First-principles data

Calculations on cubic TiTaRu2 (space group Fm-3m) with PET-OMAD-S (machine-learned potential) yield an isotropic shear modulus μ (Hill approximation) of 76.67 GPa, a Young's modulus (Voigt–Reuss–Hill average) of 207.1 GPa, a second-order elastic constant C11 of 316.3 GPa, a second-order elastic constant C12 of 188.9 GPa, a second-order elastic constant C44 of 86.78 GPa and a Hill-averaged Poisson ratio of 0.351. Calculations on monoclinic BaZrAl4Ge4 (space group P2/m) (-1.5% biaxial strain in the (001) plane) with PET-OMAD-S (machine-learned potential) yield an E_strained − E_unstrained of 2.977 meV per atom and a mean biaxial stress (tension positive) of -1.524 GPa. Calculations on orthorhombic YScGaN3 (space group Imm2) with PBEsol yield an E_form of -1.27 eV/atom. With PBE, we obtain for a freestanding sheet of Sb2Se2Te (+2.25% uniaxial strain in its plane, at right angles to a shortest lattice vector, other dimensions held) a CBM effective mass of 0.10 m_0. With LDA, we obtain for rhombohedral LiBiO3 (space group R-3c) (remark: doubtful) a direction-averaged hole mass mh (harmonic mean) of 3.011 m_0. Calculations on WHfS2Se2 (space group Pm) with PBE+D3(BJ) yield an E_form of -0.92 eV/atom. With PBE, we obtain for ZnIn2Se4 (space group Fd-3m) a V/N of 25.8 Å3/atom. As measured, ZnIn2Se4 (I-4) has a volume of 26.60 Å³/atom (diffraction). Calculations on tetragonal KLaSn2O6 (space group P4/mmm) (+1.5% biaxial strain in the (110) plane, other dimensions held) with LDA yield a computed smallest direct gap of 1.895 eV.